| Compound | Space group | System | Functional | Remark | Computed smallest valence-to-conduction band gap at the same k-point [eV] | experimental value |
|---|---|---|---|---|---|---|
| Cu2GaAlO4 | P-3m1 | - | GGA-PBEsol | - | 2.115 | - |
| PbAl₂ZrO₆ | I4̄2m, no. 121 | - | r²SCAN | - | 3.129 | - |
| 2H-tin(IV) sulfide | - | - | PBE0 | - | 3.167 | smallest direct gap = 2.88 eV (CdI2 type, single crystal, forbidden direct transitions, optical absorption) |
| cubic perovskite yttrium orthoaluminate | - | - | HSE06@PBE | - | 5.378 | - |
| indium monotelluride | C2/m, no. 12 | - | HSE03 | doubtful: the step to a band edge, which was taken from another method's bands, may not hold here | 0.570 | InTe (I4/mcm): band gap = 0.22 eV (polycrystal, optical absorption) |
| Sn₂SSe | - | nanosheet, uniaxial ε = +1.2% along the shortest lattice translation | rev-vdW-DF2 | - | 1.086 | - |
| In2GaAlS6 | P-6m2 | at 0.5 GPa | HSE06@PBE | - | 1.067 | - |
| AgCuHgI₄ | P222, no. 16 | +2% biaxial strain parallel to (001) | vdW-DF | - | 0.738 | - |